First-principles data

rutile MgF2 in P42/mnm, under an applied pressure of 2.5 GPa by GW (G0W0@PBEsol) => theoretical band gap 11.67 eV [measured: MgF2 (P42/mnm) at ambient pressure: band gap = 12.0 eV]
Hf4CN3 in Pmmm, -1.2% uniaxial deformation along [001] by PBE => average DOS within approximately ±0.2 eV of the Fermi level 0.279 states/eV per atom, strain energy per atom 2.164 meV/atom, uniaxial stress σ (positive in tension) -4.877 GPa
Zr2Ti2CrN5 in Immm, +1.5% uniaxial deformation along [100] by PBEsol => average DOS within approximately ±0.2 eV of the Fermi level 0.400 states/eV per atom, electron spin polarization in an energy window around EF 4.70 %, highest spin moment of any atom 2.494 Bohr magnetons, strain energy per atom 2.829 meV/atom, uniaxial stress σ (positive in tension) 5.926 GPa
Ca2LuTaO6 in P4/mmm by SevenNet-0 (machine-learned potential) => lowest Γ-point phonon frequency excluding acoustic modes (imaginary reported as negative) -192.3 cm^-1
YScGa4Al2N8 in I-4m2 by PBEsol => CBM effective mass 0.23 m₀
InGa3As2Sb2 in Amm2 by PET-OMat-S (machine-learned potential) => bulk modulus B 48 GPa
GdB6 in Pm-3m by LDA => highest spin moment of any atom 7.025 Bohr magnetons [measured: ordered moment = 6.9 μB (for Gd, neutron diffraction)]
MoO3 in Cmcm, under an applied pressure of 4 GPa by rev-vdW-DF2 => longest center-to-vertex distance in the O coordination polyhedron 1.938 Å, volumetric strain -7.995 %
Ta4MoWCo2 in P4/mmm, (110) plane strained biaxially by +2.25%, remaining dimensions unchanged by PBE => average distance from each atom to its closest neighbor 2.779 Å, shortest Mo–neighbor distance in the first coordination shell 2.778 Å, longest center-to-vertex distance in the Mo coordination polyhedron 2.778 Å
Ge3Sn in P3m1 by r2SCAN => average DOS within approximately ±0.2 eV of the Fermi level 0.046 states/eV per atom
Si3Ge3N8 in R3 by r2SCAN => average volume per atom 10.4 A^3/atom
RbAgI2 in P-3m1 by HSE03 => theoretical smallest direct gap 3.173 eV